Computed values

1. Co₂Ag₂Sn₃ (space group Amm2, No. 38): r²SCAN (remark: doubtful: it includes the strain energy of another functional's geometry) energy of formation 0.3 eV per atom
2. PbGe₂H₆ (space group C2/m, No. 12): HSE06 computed smallest direct gap 0.996 eV
3. TiMo (space group C2/m, No. 12): r²SCAN elastic Debye temperature 320.8 K
4. CuAgIrBr₆ (space group R3, No. 146), +2.4% biaxial strain parallel to (0001), zero out-of-plane strain: optPBE-vdW (remark: doubtful: the smearing may have much effect on the result) net moment 0.1 μB per atom
5. BeHg₃S₄ (space group P4̄3m, No. 215): BLYP bulk modulus 50 GPa
6. MgCd2Hg2Te5 (space group R3m): r²SCAN volume 35 Å³ per atom
7. KLaTi₂O₆ (space group Fm3̄m, No. 225): MACE-MPA-0 (machine-learned potential) shear modulus (Hill average) 105.6 GPa, Young's modulus (Hill average) 265.4 GPa, energy relative to the Amm2 structure 55.31 meV/atom, Poisson's ratio (Hill average) 0.257, longitudinal speed of sound in a polycrystal 7.971 km/s, transverse speed of sound in a polycrystal 4.559 km/s
8. YInCO (space group P63mc): revTPSS hole mass (harmonic mean over directions) 0.490 m_e, median energy of the optical transitions 4.380 eV
9. Cs₂SnF₆ (space group Fm3̄m, No. 225): GGA-PBEsol (remark: doubtful: two programs disagree under PBEsol) lowest optical phonon at the zone centre (negative if imaginary) 31.42 cm⁻¹
10. Sc₃InO (space group Pm3̄m, No. 221): HSE06 density of states within about 0.2 eV of the Fermi level 0.497 states/eV per atom
11. bcc Rh: PET-OMat-S (machine-learned potential) volume 14 Å³ per atom [lab value: Rh (Fm-3m): volume 13.75 Å³/atom (diffraction)]
12. IrCo₁₁ (space group P6̄2m, No. 189): PBEsol+DMFT computed band gap 0.0 eV
13. anatase TiO2 (space group I41/amd): GFN1-xTB (tight binding) transverse speed of sound in a polycrystal 3.079 km/s, elastic Debye temperature 475.8 K [lab value: TiO2 (phase not stated): Debye temperature 760 K (calorimetric, low-temperature limit); TiO2 (rutile, P42/mnm): transverse speed of sound 5.4 km/s (single crystal)]
14. C₄H₉PO₄S (space group Pc, No. 7), [001] axis strained uniaxially by +1%: r²SCAN+rVV10 computed smallest direct gap 4.401 eV
15. PbTi₂GeO₆ (space group Fm3̄m, No. 225), at p = 8 GPa: GGA-PBEsol volume 11 Å³ per atom
16. FeNiHf₂O₆ (space group R3, No. 146): vdW-DF-C09 largest spin moment on one atom 3.659 μB